[DFT (PBE)] PdNi(10-10) (R-3m), thickness t = 3.9 Å: magnetic moment per atom = 0.6 Bohr magnetons per atom
[HSE06@PBE] ordered Ge1.5Si1.5N4 (P-6): calculated largest gap near E_F = 4.763 eV, calculated E_gap (HOMO-LUMO) = 4.763 eV
[DFT (PBE)] NbFeSb half-Heusler: a = 5.954 Å; vs observed: a = 5.953 Å (polycrystal, X-ray diffraction)
[DFT (PBEsol)] Co2NiSi6 (P-3m1), As atom occupying a Si lattice site (next to 1 Co and 3 Ni), 4.17% As doping: density of states N(E) averaged over approximately E_F ± 0.4 eV = 0.245 states/eV per atom
[PET-OMat-S (machine-learned potential)] Ti3Cr2N5 (C2/m), (100) surface, 8.5 Å film: surface formation energy = 2.2 J m⁻²
[DFT-LDA] ordered Cs0.5Rb0.5 (P4/mmm), neutral Rb monovacancy, 32-site supercell, μ_Cs at the Cs-rich limit (remark: doubtful: it includes the strain energy of another functional's geometry): E_form = 0.3 eV
[DFT (PBEsol)] InGaBAs3 (P3m1), neutral As monovacancy (next to 3 B and 1 In), 24-atom supercell, referenced to the pure elements: E_form = 0.7 eV
[DFT (PBEsol)] Ga5P2AsSb2 (Cm): a = 13.46 Å, b-axis lattice constant = 4.070 Å, c = 9.943 Å
[r2SCAN meta-GGA] GeCSi10 (Cm): arithmetic mean of the Voigt and Reuss shear moduli = 73.38 GPa, VRH Young's modulus = 177.5 GPa, highest zone-center phonon frequency of the computed cell = 684.4 1/cm, Hill-averaged Poisson ratio = 0.209, Vickers hardness predicted by an empirical model = 11.08 GPa, longitudinal wave speed c_L in a polycrystal = 8.565 km s⁻¹
[DFT (PBE)] Si4GeC3 (P-43m), neutral Ge on the Si site, periodic cell with 32 atoms: density of states N(E) averaged over approximately E_F ± 0.4 eV = 0.118 states/eV per atom
[r2SCAN meta-GGA] TiTaAl4 (Amm2), Sc atom occupying a Ta lattice site, 1 of 6 replaced (remark: doubtful: it includes the strain energy of another functional's geometry): substitution energy = -0.6 eV
[BLYP] Al4Hf2C5 (C2/m), N atom occupying a C lattice site (next to 5 Al), 1 of 15 replaced: density of states N(E) averaged over approximately E_F ± 0.4 eV = 0.083 states/eV per atom
[rev-vdW-DF2] ordered Hf0.75Zr0.25S2, sheet: harmonic average of the effective mass of holes over crystal directions = 0.256 mₑ
[PBE+D3(BJ)] ordered Zn0.5Hg0.5I2 (P-4m2): a = 4.255 Å, c = 12.52 Å, mass per unit volume = 5.667 g/cm3, average nearest-neighbor distance ⟨d_NN⟩ = 2.737 Å, average distance d_avg from Zn to the 4 nearest atoms = 2.648 Å
[DFT (PBE)] Na2AgSb (Cmcm): arithmetic mean of the Voigt and Reuss shear moduli = 14.28 GPa, VRH Young's modulus = 35.87 GPa, Hill-averaged Poisson ratio = 0.256, longitudinal wave speed c_L in a polycrystal = 3.197 km s⁻¹, transverse sound velocity v_t of the polycrystalline aggregate = 1.831 km s⁻¹, elastic-constant Debye temperature T_D = 202.2 K
[r2SCAN meta-GGA] 2H-WSSe (P63mc): calculated largest gap near E_F = 1.087 eV, calculated E_gap (HOMO-LUMO) = 1.087 eV; vs observed: WSSe (P3m1): optical gap = 1.9 eV (film, 1 layer, 0 K, photoluminescence)
[DFT-LDA] CrWB2(010) (Amm2), thickness t = 6.1 Å (remark: doubtful): vacuum work function = 5.0 eV
[HSE06@PBE] ordered Ga0.75Al0.25N(010) (Cm), thickness t = 7.9 Å: CBM depth below vacuum = 3.4 eV
[DFT (PBEsol)] Co2Cu (C2/m): magnetic moment per atom = 1.1 Bohr magnetons per atom
[rVV10] 1T-HfS2, sheet, thickness of 2 layers: harmonic average of the effective mass of holes over crystal directions = 0.269 mₑ
[DFT (PBEsol)] antifluorite Rh2P, neutral Rh monovacancy, periodic cell with 24 atoms: density of states N(E) averaged over approximately E_F ± 0.4 eV = 0.356 states/eV per atom
[r²SCAN+rVV10] TiSnS4 (P2/m), Ga atom occupying a Sn lattice site, 1 of 4 replaced (remark: doubtful: it includes the strain energy of another functional's geometry): substitution energy = 0.3 eV
[DFT (PBEsol)] Ga4Te2SeS, Ge atom occupying a Ga lattice site (next to 1 Ga, 1 S and 2 Te) in a sheet, 12.5% Ge doping: thickness d from the bottommost to the topmost atom = 5.206 Å, avg. dopant–NN distance (4 neighbors) = 2.587 Å, per-atom area change ΔA/A_0 = 0.956 %
[DFT-LDA] TaTiS2Se2 (C2/m), sheet, 2 layers: vacuum work function = 5.4 eV